DFT results

- K2Ag2GeSe4 (Fddd), (010) slab, 10.2 Å film: PBEsol electron affinity 3.72 eV
- tellurium(IV) oxide (Fdd2), (010) slab, 10.6 Å film: r²SCAN surface energy 0.48 J/m2
- Nb3V2C2N3 (P3m1), neutral N vacancy defect (Va_N) (next to 6 Nb), 40-atom cell, from the pure elements: MACE-MPA-0 (machine-learned potential) formation energy 2.64 eV
- RuNi3Al4 (P4/mmm), (110) slab, 6.2 Å film: HSE06 theoretical band gap 0.00 eV
- CoAl3 (P63/mmc), (0001) surface, 7.5 Å film: PET-OMat-S (machine-learned potential) surface energy 1.31 J/m2
- SrBi2HfSO5 (P1): MACE-MPA-0 (machine-learned potential) bulk modulus 51 GPa
- CaCrF5 (C2/m), Ni substituting for Cr (site 1 of 2), 1 in 4: DD-r²SCANH (remark: doubtful) theoretical widest gap near the Fermi level 4.747 eV
- magnesium aluminium oxide spinel, Sn-for-Mg substitution (SnMg), 1 in 8: HSE06 theoretical widest gap near the Fermi level 3.812 eV, theoretical gap between filled and empty levels 3.382 eV
- Rb2Te5 (C2/m), (110) slab, 6.7 Å film: HSE06 electron affinity 2.38 eV
- Sc2SbBi (P63/mmc), P-for-Sb substitution (PSb), 25% P: PBEsol density of states within about 0.4 eV of the Fermi level 0.339 states/eV per atom
- V4ZnGeC2 (P-6m2), (11-20) slab, 7.3 Å film: r²SCAN+rVV10 work function 4.04 eV
- Au2Cu (P-62m), (10-10) slab, 6.5 Å film: r²SCAN theoretical band gap 0.00 eV
- Sc2NiAg (P4/mmm), (110) surface, 6.7 Å film: BEEF-vdW density of states within about 0.2 eV of the Fermi level 0.859 states/eV per atom
- lunar caustic (P21212), Na-for-Ag substitution (NaAg), 1 in 8: DD-r²SCANH theoretical widest gap near the Fermi level 5.327 eV, theoretical gap between filled and empty levels 5.327 eV
- Ca4SbTe2Br (Cccm): PET-MAD-S 1.6+D3(BJ) (machine-learned potential) formation energy -1.84 eV/atom
- germanium(II) sulfide (R3m), (11-20) slab, 9.4 Å film: PBEsol+SOC ionization energy 4.69 eV; vs experiment: GeS (orthorhombic (GeS-type, Pnma)): ionisation energy 5.7 eV (photoemission)
- Ta5W3 (Im-3m): vdW-DF3-opt2 volume 17.0 Å³/atom
- Al2SbBi, (110) surface slab, about 9 Å thick, with As for the outermost Bi: HISS theoretical smallest direct gap 1.745 eV
- Y5Ag (P4/mmm), (110) slab, 5.0 Å film: r²SCAN+D3(BJ)+SOC work function 2.76 eV
- Mg6ZnIn2 (P-62m), neutral In-on-Mg antisite (InMg) (13-fold site), 27-atom cell, from the pure elements: PET-OMat-S (machine-learned potential) formation energy 0.28 eV
- ordered BaAu2Si0.5Ge0.5S2Se2 (P2): r²SCAN volume 26.6 Å³/atom
- Pt2Ni8Ga (C2/m), (001) slab, 10.9 Å film: r²SCAN density of states within about 0.2 eV of the Fermi level 0.923 states/eV per atom, spin polarisation near the Fermi level -62.24 %, largest spin moment on one atom 0.882 μB
- Ca3W2N6, (101) film, about 8 Å thick (on the ordered crystal's own axes), with As for the outermost N: HISS ionization energy 5.58 eV
- Nb8In (I4/mmm): PET-OMat-S (machine-learned potential) volume 18.8 Å³/atom